Calculated properties

Compound  Space group  System  Theory  Remark  Result  lab value
Ag2Al2SSe3  C2  P substituting for S, 1 in 4  DFT-HSE06  -  calculated widest gap near the Fermi level 1.327 eV; calculated gap between filled and empty levels 1.092 eV; net spin moment of the cell 1 μB; largest spin moment on one atom 0.266 μB  -
ScNi2AsO6  R3  Cd substituting for Sc, 1 in 4  DFT-HSE06  -  calculated widest gap near the Fermi level 2.023 eV; calculated gap between filled and empty levels 1.360 eV; net spin moment of the cell 1 μB; largest spin moment on one atom 1.696 μB  -
monoclinic barium diselenite (BaSe<sub>2</sub>O<sub>5</sub>)  C2/c  neutral copper interstitial, simulation box of 32 atoms  PBE0  -  calculated widest gap near the Fermi level 2.999 eV; calculated gap between filled and empty levels 2.999 eV; net spin moment of the cell 1 μB; largest spin moment on one atom 0.410 μB  -
CsO4Br  I41/amd  neutral Br vacancy, 24-atom cell  PBEsol+D3(BJ)  doubtful: the cell isn't fully relaxed  calculated widest gap near the Fermi level 1.322 eV; calculated gap between filled and empty levels 0.000 eV  -
Pb3SnO6  R-3  -  HLE17  doubtful: the result may have an error that comes from the set-up or the analysis  calculated widest gap near the Fermi level 1.294 eV  -
orthorhombic lead tetraborate (PbB<sub>4</sub>O<sub>7</sub>)  Pmn2<sub>1</sub>  sulfur incorporated on the oxygen sublattice (site 1 of 4), on 1 of 28 sublattice sites  SCAN  -  calculated widest gap near the Fermi level 3.841 eV; calculated gap between filled and empty levels 3.841 eV  -
orthorhombic S<sub>5</sub>Se<sub>2</sub>Zn<sub>7</sub>  Imm2  neutral selenium vacancy, simulation box of 28 atoms  DSH  -  calculated widest gap near the Fermi level 2.849 eV; calculated gap between filled and empty levels 2.849 eV  -
monoclinic Cd<sub>2</sub>HgMgTe<sub>4</sub>  Pm  neutral tellurium vacancy (next to 3 Cd and 1 Mg), simulation box of 32 atoms  sX-LDA  -  calculated widest gap near the Fermi level 1.226 eV; calculated gap between filled and empty levels 1.226 eV  -
rhombohedral HfLi<sub>2</sub>O<sub>6</sub>Te  R3  sulfur incorporated on the oxygen sublattice (4-fold site), on 1 of 24 sublattice sites  EV93  -  calculated widest gap near the Fermi level 2.546 eV; calculated gap between filled and empty levels 2.546 eV  undoped HfLi2O6Te (R3): band gap = 3.98 eV (powder)
kyanite (Al<sub>2</sub>O<sub>5</sub>Si)  -  bismuth incorporated on the silicon sublattice (site 1 of 2), on 1 of 4 sublattice sites  DFT-PBEsol  -  calculated widest gap near the Fermi level 3.273 eV; calculated gap between filled and empty levels 0.083 eV  undoped Al2O5Si (kyanite, P-1): band gap = 9.4 eV (300 K, normal-incidence specular reflectance)
monoclinic AgCNO  P2<sub>1</sub>/m  -  AK13  -  calculated widest gap near the Fermi level 3.895 eV; calculated gap between filled and empty levels 3.895 eV  -
monoclinic CaPb<sub>2</sub>SrTe<sub>4</sub>  P2/m  tin incorporated on the lead sublattice (site 1 of 2), on 1 of 8 sublattice sites  DFT-PBEsol  -  calculated widest gap near the Fermi level 1.350 eV; calculated gap between filled and empty levels 1.350 eV  -
monoclinic BaH<sub>4</sub>I<sub>2</sub>O<sub>2</sub>  C2/c  -  AM05  -  calculated widest gap near the Fermi level 3.721 eV; calculated gap between filled and empty levels 3.721 eV  -
RbInAs  C2/m  Si substituting for In, 1 in 12  DFT-HSE06  -  calculated widest gap near the Fermi level 0.539 eV; calculated gap between filled and empty levels 0.000 eV  -
K2Na2SSe  P4mm  neutral Se-on-S antisite, 48-atom cell  DFT-r2SCAN  -  calculated widest gap near the Fermi level 2.846 eV; calculated gap between filled and empty levels 2.846 eV  -
Hg3ZnS4  P-43m  neutral Zn interstitial, 32-atom cell  DFT-HSE06  -  calculated widest gap near the Fermi level 1.016 eV; calculated gap between filled and empty levels 1.016 eV  -